First-principles data

- Ir4CoAl5 in No. 123, biaxial ε_∥ = -1.2%, (001) plane: r2SCAN lattice constant a 2.934 Å, lattice constant c 15.02 Å, density 12.37 g/cm³, mean distance to the nearest neighbour 2.542 Å, shortest distance from Ir to its first shell of neighbours 2.565 Å, longest distance from Ir to its first shell of neighbours 3.058 Å
- La4PtSe3 in No. 65, -1% uniaxial strain parallel to [010]: r2SCAN lattice constant a 8.738 Å, lattice constant b 12.29 Å, lattice constant c 4.244 Å, density 7.199 g/cm³, mean distance to the nearest neighbour 3.010 Å, shortest distance from Se to its first shell of neighbours 3.045 Å
- Fe5B2Si in I4/mcm: PBEsol lattice constant a 5.465 Å, lattice constant c 10.17 Å, density 7.194 g/cm³, mean distance to the nearest neighbour 2.092 Å; vs observed: a = 5.54, c = 10.32 Å (Cr5B3 type)
- C15H10O2 in No. 2, 0.5 GPa: r²SCAN+D3(BJ) lattice constant a 3.682 Å, lattice constant b 9.210 Å, lattice constant c 14.65 Å, density 1.533 g/cm³, mean distance to the nearest neighbour 1.147 Å, shortest distance from O to its first shell of neighbours 1.015 Å; vs observed: C15H10O2 (P-1): a = 3.89, b = 9.384, c = 14.852 Å (single crystal, 296 K, single-crystal X-ray diffraction, on the paper's own axes)
- BaMoV2O8 in P-3m1: r2SCAN lattice constant a 5.560 Å, lattice constant c 7.158 Å, density 4.013 g/cm³, mean distance to the nearest neighbour 1.824 Å
- NOCl in Pnma: HSE06+D3 lattice constant a 5.174 Å, lattice constant b 3.614 Å, lattice constant c 12.31 Å, density 1.888 g/cm³, mean distance to the nearest neighbour 1.555 Å, shortest distance from O to its first shell of neighbours 1.113 Å
- Pb2Cd3S4Se in No. 160: r2SCAN lattice constant a 4.241 Å, lattice constant c 57.15 Å, density 5.366 g/cm³, mean distance to the nearest neighbour 2.641 Å
- CdI2-type silicon disulfide: HSE06+D3 lattice constant a 3.257 Å, lattice constant c 5.969 Å, density 2.792 g/cm³, mean distance to the nearest neighbour 2.288 Å, shortest distance from S to its first shell of neighbours 2.288 Å, longest distance from S to its first shell of neighbours 2.288 Å; vs observed: SiS2 (Ibam): density 2020 kg/m³ (298 K)
- BaPbHf2O6 in No. 25: r2SCAN lattice constant a 4.149 Å, lattice constant b 8.288 Å, lattice constant c 4.160 Å, density 9.256 g/cm³, mean distance to the nearest neighbour 2.185 Å
- In4BAs3Sb2 in No. 8, biaxial ε_∥ = -1%, (001) plane: r2SCAN lattice constant a 13.99 Å, lattice constant b 4.189 Å, lattice constant c 10.44 Å, density 5.761 g/cm³, mean distance to the nearest neighbour 2.463 Å, shortest distance from Sb to its first shell of neighbours 2.297 Å
- Th4N2Bi2SO in No. 21, biaxial ε_∥ = +1.5%, (100) plane: HSE06 lattice constant a 5.880 Å, lattice constant b 13.42 Å, lattice constant c 6.021 Å, density 9.943 g/cm³, mean distance to the nearest neighbour 2.626 Å, shortest distance from N to its first shell of neighbours 2.465 Å
- NiGe in P213, +1% uniaxial strain along [111]: r2SCAN lattice constant a 4.676 Å, density 8.534 g/cm³, mean distance to the nearest neighbour 2.429 Å, shortest distance from Ni to its first shell of neighbours 2.423 Å, longest distance from Ni to its first shell of neighbours 2.898 Å, mean transverse strain -0.343 %
- TaTiCo2 in P4/mmm, -4.5% uniaxial strain along [001]: r2SCAN lattice constant a 4.433 Å, lattice constant c 2.706 Å, density 10.83 g/cm³, mean distance to the nearest neighbour 2.597 Å, shortest distance from Ta to its first shell of neighbours 2.597 Å, longest distance from Ta to its first shell of neighbours 3.134 Å
- CrAl3 in No. 139: PBEsol (remark: not the ground state) lattice constant a 3.791 Å, lattice constant c 15.95 Å, density 3.852 g/cm³, mean distance to the nearest neighbour 2.681 Å, shortest distance from Cr to its first shell of neighbours 2.681 Å, longest distance from Cr to its first shell of neighbours 2.765 Å
- C16H22O8 in P-1: r²SCAN+D3(BJ) (remark: doubtful: two programs disagree under rVV10) lattice constant a 6.531 Å; vs observed: a = 7.752, b = 9.354, c = 6.814 Å (293 K, X-ray diffraction, on the paper's own axes)
- Cs2MnF5 in No. 123: PBEsol (remark: not the ground state) lattice constant a 6.284 Å, lattice constant c 4.273 Å, density 4.092 g/cm³, mean distance to the nearest neighbour 2.206 Å, shortest distance from Mn to its first shell of neighbours 1.861 Å, longest distance from Mn to its first shell of neighbours 1.861 Å; vs observed: a = 6.42, c = 4.229 Å (298 K, X-ray diffraction)
- InPbSb in P63mc: r2SCAN lattice constant a 4.401 Å, lattice constant c 11.39 Å, density 7.715 g/cm³, mean distance to the nearest neighbour 3.069 Å, shortest distance from Sb to its first shell of neighbours 3.030 Å, longest distance from Sb to its first shell of neighbours 3.149 Å
- AgIn5 in No. 140: r2SCAN lattice constant a 7.187 Å, lattice constant c 11.56 Å, density 7.583 g/cm³, mean distance to the nearest neighbour 2.979 Å, shortest distance from Ag to its first shell of neighbours 2.891 Å, longest distance from Ag to its first shell of neighbours 3.024 Å
- Mo4Rh8Co3Ni in No. 8, biaxial ε_∥ = -1%, (010) plane: PBEsol lattice constant a 10.54 Å, lattice constant b 8.518 Å, lattice constant c 5.305 Å, density 11.63 g/cm³, mean distance to the nearest neighbour 2.592 Å, shortest distance from Mo to its first shell of neighbours 2.575 Å
- CrRuIrGa in No. 160, +2% uniaxial strain parallel to [1-100]: r2SCAN lattice constant a 4.298 Å, lattice constant c 10.33 Å, density 12.67 g/cm³, mean distance to the nearest neighbour 2.582 Å, shortest distance from Ru to its first shell of neighbours 2.582 Å, longest distance from Ru to its first shell of neighbours 2.643 Å
- InSb2Se in No. 2: PBEsol lattice constant a 4.124 Å, lattice constant b 7.039 Å, lattice constant c 8.801 Å, density 5.920 g/cm³, mean distance to the nearest neighbour 2.755 Å
- Pt3O8 in No. 148, biaxial ε_∥ = +1%, (0001) plane: r2SCAN lattice constant a 7.114 Å, lattice constant c 8.144 Å, density 9.953 g/cm³, mean distance to the nearest neighbour 1.952 Å, shortest distance from O to its first shell of neighbours 1.929 Å, longest distance from O to its first shell of neighbours 2.055 Å
- Fe3Pt in Immm: PBEsol lattice constant a 2.873 Å, lattice constant b 4.186 Å, lattice constant c 8.257 Å, density 12.13 g/cm³, mean distance to the nearest neighbour 2.464 Å
- HfWMn4 in No. 216, +1.5% uniaxial strain parallel to [111]: r2SCAN lattice constant a 6.776 Å, density 12.43 g/cm³, mean distance to the nearest neighbour 2.514 Å, shortest distance from Hf to its first shell of neighbours 2.788 Å, longest distance from Hf to its first shell of neighbours 2.957 Å, mean transverse strain -0.476 %